Calculated properties

Formula  Space group  Case  measured  Method  Remark  Result
lead aluminum titanium oxide (PbAl₂TiO₆)  I4̄2m, tetragonal  under 10 GPa  -  PW91  -  calculated bandgap 0.8 eV
ZnHgSeTe  R3m, rhombohedral  -  -  r2SCAN0+D4  -  calculated bandgap 1.3 eV
cesium rubidium hydride (CsRb₃H₄)  Pm3̄m, cubic  +1.5% uniaxial strain parallel to [110]  -  HSE06@PBE  -  calculated bandgap 3.4 eV
shandite-type Sn₂Co₃S₂  -  NM calculation  -  DFT-PBEsol  -  electronic DOS in a window of about ±0.4 eV centered on the Fermi energy 0.581 states/eV per atom; total energy with respect to the ferromagnetically initialised solution 8.51 meV per Co atom
Zn₂SSe  P3m1, trigonal  (0001) biaxial strain, ε = -1.2%  -  Stillinger-Weber (force field)  -  volume per atom 21 Å3/atom
barium bismuth tantalum oxide (Ba₂BiTaO₆)  Pmm2, orthorhombic  -  Ba2BiTaO6 (R-3): band gap = 3.2 eV (film, 40 nm, optical absorption)  HSE06@PBE  -  calculated minimum vertical band gap 3.391 eV
TaSbO₅  I4mm, tetragonal  -  -  LAK  doubtful  hole eff. mass (directional harmonic avg.) 1.498 m_e
CsMgBi intermetallic  P4/nmm, tetragonal  -  -  DFT-PBEsol  -  effective mass of electrons 0.08 m_e
yttrium indium gallium oxide (Y₂InGaO₆)  P6̄m2, hexagonal  +1% uniaxial strain parallel to [112̄0]  -  DFT-PBEsol  -  lattice parameter c 11.76 angstrom; density 5.766 g/cc; mean NN distance 2.056 angstrom; minimum distance from In to its nearest neighbors 2.078 angstrom; longest In bond length in the first coordination shell 2.118 angstrom; average transverse strain -0.352 %
cobalt nickel silicide (Co₂Ni₃Si₁₀)  I4/mmm, tetragonal  (001) biaxial strain, ε = -2.25%  -  DFT-PBE  -  electronic DOS in a window of about ±0.4 eV centered on the Fermi energy 0.169 states/eV per atom; ΔE vs. the undeformed cell 8.683 meV atom⁻¹; average in-plane stress (tensile positive) -4.943 GPa
SnC2O6  C222  -  -  DFT-PBE  -  effective mass of electrons 0.63 m_e
cubic InP  F4̄3m, cubic  -  volume = 25.41 Å³/atom (diffraction)  DFT-PBE  -  volume per atom 26 Å3/atom
hcp V  P6₃/mmc, hexagonal  -  -  DFT-r2SCAN  -  electronic DOS in a window of about ±0.2 eV centered on the Fermi energy 1.693 states/eV per atom
zinc tin oxide (ZnSnO₂)  P2₁/m, monoclinic  -  -  rev-vdW-DF2  -  wavenumber of the lowest-lying optical phonon at the Brillouin zone centre (negative if imaginary) 63.35 cm-1
W₄Ag intermetallic  Fmmm, orthorhombic  (001) biaxial strain, ε = -1.2%  -  DFT-PBE  -  volume per atom 16 Å3/atom
Ba2YAg3O6  P4/mmm  -  -  DFT-PBEsol  -  formation energy from the elements -1.7 eV per atom
Pb₃SiS₈  R3̄m, rhombohedral  -  -  PET-OMAD-S (machine-learned potential)  -  polycrystalline shear modulus in the Voigt-Reuss-Hill approximation 16.82 GPa; Hill-averaged Young's modulus 43.18 GPa; stiffness matrix element C11 50.07 GPa; stiffness matrix element C12 14.69 GPa; stiffness matrix element C13 25.46 GPa; stiffness matrix element C33 82.42 GPa
wurtzite ZnS  P6₃mc, hexagonal  -2.4% uniaxial strain parallel to [112̄0]  -  PET-OMAD-S (machine-learned potential)  -  ΔE vs. the undeformed cell 3.417 meV atom⁻¹; uniaxial normal stress (compression negative) -2.356 GPa
Ga₅InP₃As₃  Pm, monoclinic  uniaxial [100] strain of -4.5%, laterally clamped  -  DFT-PBEsol  -  effective mass of electrons 0.17 m_e
magnesium cadmium zinc oxide (Mg₂CdZn₅O₈)  R3m, rhombohedral  (0001) biaxial strain, ε = -0.75%  -  DFT-PBE  -  unit-cell edge length a 3.272 angstrom; lattice parameter c 65.68 angstrom; density 5.038 g/cc; mean NN distance 1.999 angstrom; minimum distance from Mg to its nearest neighbors 1.984 angstrom; longest Mg bond length in the first coordination shell 2.005 angstrom
c-BP  -  -3% uniaxial strain parallel to [111]  unstrained BP (F-43m): volume = 11.68 Å³/atom (diffraction)  GFN1-xTB (tight binding)  -  volume per atom 12 Å3/atom
Sn₆C₅Ge  P31m, trigonal  -  -  DFT-PBE  -  volume per atom 18 Å3/atom
Nb₃TaAs₂P₂  Cm, monoclinic  -0.8% uniaxial strain parallel to [100]  -  PET-OMat-S (machine-learned potential)  -  ΔE vs. the undeformed cell 0.651 meV atom⁻¹; uniaxial normal stress (compression negative) -1.540 GPa
demicheleite-(Cl) (BiSCl)  -  -  -  DFT (LDA)  -  hole eff. mass (directional harmonic avg.) 0.600 m_e
Al₂AsSb  R3m, rhombohedral  -  -  PET-MAD-S 1.6 (machine-learned potential)  -  volume per atom 26 Å3/atom
2H-MoTe₂  -  (0001) biaxial strain, ε = +4.5%  -  rev-vdW-DF2  -  strain along the (0001) plane normal -2.252 %
CoPd intermetallic  P6̄m2, hexagonal  -2.4% uniaxial strain parallel to [112̄0]  -  MEAM (force field)  -  volume per atom 13 Å3/atom
zirconium tantalum germanide (ZrTaGe₂)  Pmmm, orthorhombic  -  -  DFT-r2SCAN  -  electronic DOS in a window of about ±0.2 eV centered on the Fermi energy 0.483 states/eV per atom
InGa2AlO6  Cm  -  -  DFT-PBEsol  -  calculated bandgap 2.0 eV
CeCuSiH  P-3m1  -  -  DFT-PBE  -  density 6.421 g/cc; mean NN distance 2.128 angstrom; unit-cell edge length a 4.095 angstrom; lattice parameter c 8.291 angstrom; mean bond length between the Si site and its 4 nearest neighbours 2.422 angstrom
InAlAsBi  Pm, monoclinic  -  -  revPBE+D3(BJ)  without LO-TO splitting  highest phonon wavenumber at q = 0 (without LO–TO splitting) 332 cm-1
Na2PdC2  P-3m1  -1.2% biaxial strain in the (0001) plane  -  WC  -  effective mass of electrons 0.22 m_e